First-principles data

| crystal | space group | system | experiment | method | remark | result |
|---|---|---|---|---|---|---|
| SrAg<sub>2</sub>Pd intermetallic | Cmcm | - | - | hybrid DFT (HSE06) | - | formation energy -0.37 eV/atom |
| Hg<sub>9</sub>Li intermetallic | Pmmm | using the Ag<sub>9</sub>Li cell parameters | - | optPBE-vdW | doubtful | density of states within about 0.2 eV of the Fermi level 0.293 states/eV per atom |
| chromium vanadium tungsten nitride (Cr<sub>2</sub>VWN<sub>4</sub>) | P3m1 | - | - | DFT (r2SCAN) | doubtful: the average over energy may be far from the value at the Fermi level itself, and can even change the other way | density of states within about 0.2 eV of the Fermi level 0.451 states/eV per atom |
| BaAgBi intermetallic | P6<sub>3</sub>/mmc | - | - | PBEsol+D3 | doubtful: it includes the strain energy of another functional's geometry | formation energy -0.67 eV/atom |
| cubic Laves phase Cr<sub>2</sub>Zr | - | - | volume = 15.65 Å³/atom (diffraction) | MACE-MPA-0 (machine-learned potential) | - | volume 15.4 Å³/atom |
| lead iron bismuth oxide (Pb<sub>2</sub>FeBiO<sub>6</sub>) | Fm-3m | - | - | DFT (r2SCAN) | - | net magnetic moment 0.49 μB/atom |
| ordered Ru<sub>2</sub>Si<sub>0.5</sub>Ge<sub>0.5</sub> | Pmn2<sub>1</sub> | - | - | AM05 | - | density of states within about 0.4 eV of the Fermi level 0.847 states/eV per atom |
| sodium silver fluoride (NaAgF<sub>2</sub>) | Pmma | - | - | DFT-PBEsol | - | volume 13.7 Å³/atom |
| potassium thallium iodide (KTlI<sub>2</sub>) | R-3m | - | - | N12 | - | volume 44.6 Å³/atom |
| V<sub>2</sub>Ga<sub>3</sub> intermetallic | P-1 | - | - | r²SCAN-L | - | volume 14.4 Å³/atom |
| ordered In<sub>0.75</sub>Al<sub>0.25</sub>Sb | P2/m | +1.2% [100]/[010] shear strain | - | hybrid DFT (HSE06) | - | density of states within about 0.2 eV of the Fermi level 0.496 states/eV per atom |
| zinc carbide (Zn<sub>4</sub>C) | Pm-3m | - | - | hybrid DFT (HSE06) | doubtful: it includes the strain energy of another functional's geometry | formation energy 0.65 eV/atom |
| Pt<sub>4</sub>Ag<sub>3</sub> intermetallic | R3 | - | - | EAM (force field) | - | shear modulus (Hill average) 59.82 GPa; Young's modulus (Hill average) 164.7 GPa; elastic constant C11 319.5 GPa; elastic constant C12 186.5 GPa; elastic constant C13 168.7 GPa; elastic constant C33 317.2 GPa |
| Ca<sub>3</sub>YPt<sub>4</sub> intermetallic | I4/mmm | uniaxial strain ∥ [001]: +1.5% | - | M11-L | - | density of states within about 0.2 eV of the Fermi level 0.348 states/eV per atom |
| ordered Zr<sub>0.75</sub>Ti<sub>0.25</sub>O<sub>2</sub> | P-43m | (001) plane strained biaxially by +2.4%, remaining dimensions unchanged | - | DFT-PBEsol | - | energy relative to the unstrained cell 18.48 meV/atom; mean in-plane stress, positive in tension 11.26 GPa |
| MgAg<sub>2</sub>Sr<sub>2</sub>O<sub>2</sub>Se<sub>2</sub> | I4/mmm | - | - | DFT-PBEsol | without LO-TO splitting | highest zone-center phonon frequency 511 cm-1 |
| Zr<sub>2</sub>C (dizirconium carbide) | P-3m1 | - | - | WC | - | density of states within about 0.2 eV of the Fermi level 0.725 states/eV per atom; mean Fermi velocity 2.866 10⁵ m/s |
| chalcopyrite CdSiAs2 | I-42d | -2.25% biaxial strain in the (100) plane | - | PET-OMat-S (machine-learned potential) | - | volume 24.2 Å³/atom |
| GaCoF6 | R-3 | -0.75% uniaxial strain along [0001] | - | hybrid DFT (HSE06) | - | largest spin moment on one atom 3.343 μB |
| calcium iron cobalt carbide (CaFeCoC<sub>2</sub>) | I-4m2 | - | - | PET-OMat-S (machine-learned potential) | - | bulk modulus 135 GPa |
| barium platinum silicide (BaPtSi<sub>3</sub>) | I4mm | under biaxial strain of -3% in the (001) plane | - | DFT (r2SCAN) | - | lowest optical phonon at the zone centre (negative if imaginary) 122.2 cm⁻¹ |
| cinnabar (mercury sulfide) | - | external pressure of 2 GPa | HgS (P3221) at ambient pressure: volume = 23.55 Å³/atom (diffraction) | HSE06+D3 | - | volume 23.0 Å³/atom |
| magnesium tin lead selenide (MgSn<sub>3</sub>PbSe<sub>5</sub>) | Cm | - | - | hybrid DFT (HSE06) | - | calculated band gap 0.43 eV |
| CaSrS<sub>2</sub>O<sub>8</sub> | R-3 | uniaxial strain ∥ [0001]: -0.8% | - | DFT-PBEsol | - | mean electron effective mass 0.49 m_e |